Computed values

| crystal | symmetry | theory | bulk modulus [GPa] | experiment |
|---|---|---|---|---|
| NaHf8Cu4Si8As4Te2Se2Cl | I4/mmm, No. 139 | r2SCAN+rVV10 | 76 | - |
| HfTi2N2 | Immm, No. 71 | r2SCAN | 213 | - |
| Mg2SnSiP4 | P1 | r2SCAN+rVV10 | 71 | - |
| Be2PoTe | Pna21, No. 33 | r2SCAN | 55 | - |
| FeB | Pnma | PBEsol | 318 | bulk modulus = 248 GPa (powder, X-ray diffraction in a diamond anvil cell to 24 GPa) |
| Ta2CS2 | P63mc, No. 186 | r2SCAN+rVV10 | 76 | - |
| CaYAlO4 | Aem2, No. 39 | r2SCAN | 167 | - |
| TaOBr3 | P42/mnm, No. 136 | r2SCAN+rVV10 | 27 | - |
| Mg7Nb18O36 | Pm | PBEsol | 133 | - |
| Mn3Co7Si2 | Immm, No. 71 | r2SCAN | 215 | - |
| half-Heusler ZrPdSn | - | r2SCAN | 129 | - |
| Ti2Co3Si | R-3m, No. 166 | r2SCAN | 223 | - |
| PbBi30TcSe40S8 | P1 | r2SCAN+rVV10 | 29 | - |
| Hf5Ir3B | P63/mcm, No. 193 | PBEsol | 189 | - |
| NiIr3Pt3Ag3 | R-3m, No. 166 | r2SCAN | 206 | - |
| Ta2Co2GaSb | Pmc21, No. 26 | r2SCAN+rVV10 | 164 | - |
| Zr3N4 | C2/c, No. 15 | r2SCAN | 190 | Zr3N4 (cubic (c-Zr3N4), I-43d): bulk modulus = 219 GPa |
| Zr3Ti2Si3 | Fmm2, No. 42 | r2SCAN | 132 | - |
| Ni4GeB | Pnma | r2SCAN | 213 | - |
| Ga3PSe3 | C2221, No. 20 | r2SCAN+rVV10 | 52 | - |
| Ti2Os | I4/mmm, No. 139 | r2SCAN | 188 | - |
| Na2BiNbO6 | R3, No. 146 | r2SCAN | 74 | - |
| Au5Al6O12 | Amm2, No. 38 | r2SCAN | 175 | - |
| monazite-type NdAsO4 | - | r2SCAN | 116 | - |
| RaLa2SnOS | P4/nmm | r2SCAN+rVV10 | 58 | - |
| BaTa12S8 | C2, No. 5 | r2SCAN | 74 | - |
| Bi2Zn13SnO8F24 | P2/m, No. 10 | r2SCAN+rVV10 | 126 | - |
| NaTi9Ta4NS25 | P3 | r2SCAN | 24 | - |
| ScIrAl4GeSi | R3m, No. 160 | r2SCAN | 101 | - |
| SrNb3O6 | P6322, No. 182 | r2SCAN | 130 | - |
| ScGeSe | P4/nmm | r2SCAN | 84 | - |
| Hf2ZrGe3 | Pnma | r2SCAN | 135 | - |